When Ba2NiP2 [I4/mmm] is calculated with PBEsol+DMFT, the largest lasting moment of a d shell in the paramagnet is 1.028 μB and the largest instantaneous moment of a d shell is 1.149 μB.
We ran DFT (r2SCAN) on NbPt3 [I4/mmm] (+2.4% (001) biaxial strain) and found that its strain normal to the (001) plane is -2.641 %.
When Y3PSb2 [P-3m1] (+0.75% (0001) biaxial strain) is calculated with DFT-PBEsol, the volume is 26 Å³/atom.
We ran PBEsol+DMFT on V2MoCrN4 [P-6m2] and found that its largest lasting moment of a d shell in the paramagnet is 0.317 μB, its largest instantaneous moment of a d shell is 1.915 μB and its mass enhancement of the quasiparticles is 1.355.
We ran DFT-PBEsol on Co3Ga2Ge [Cmmm] (opposite spins on successive (100) layers) and found that its density is 9.303 g/cm³ and its mean distance to the nearest neighbour is 2.423 Å.
We ran mBJ on Li3N [Pm-3m] and found that its onset of strong absorption (10 per μm) is 3.212 eV, its reflectance at 589 nm is 13.11 %, its refractive index at 589 nm is 2.135, its extinction coefficient at 589 nm is 0.000, its refractive index at 193 nm is 1.477 and its extinction coefficient at 193 nm is 1.053. As measured, Li3N (P6/mmm) has a refractive index of 2.12 (at 589 nm, only one index listed).
We ran HSEsol on TiCo6Si5 [Cmmm] and found that its calculated band gap is 0.0 eV.
We ran hybrid DFT (HSE06) on ZrS [P4/nmm] and found that its volume is 18 Å³/atom. In experiments on it, the volume is 19.88 Å³/atom (diffraction).
We ran PET-OMAD-S (machine-learned potential) on a sheet of ScSbSe3 (+0.8% biaxial strain in its plane) and found that its energy relative to the unstrained cell is 0.911 meV/atom and its mean in-plane stress, positive in tension is 0.677 N/m.
We ran DFT (r2SCAN) on Pb4TaNbO9 [P3c1] and found that its density is 8.242 g/cm³, its mean distance to the nearest neighbour is 2.071 Å, its lattice constant a is 5.931 Å, its lattice constant c is 16.49 Å and its mean distance from the Pb site to its first shell of neighbours is 2.676 Å.
We ran hybrid DFT (HSE06) on Cs3K2AuBi2 [R-3m] and found that its calculated smallest direct gap is 1.365 eV.
When CaB2S4 [Cccm] is calculated with MACE-MPA-0 (machine-learned potential), the lowest optical phonon at the zone centre (negative if imaginary) is 70.50 cm⁻¹.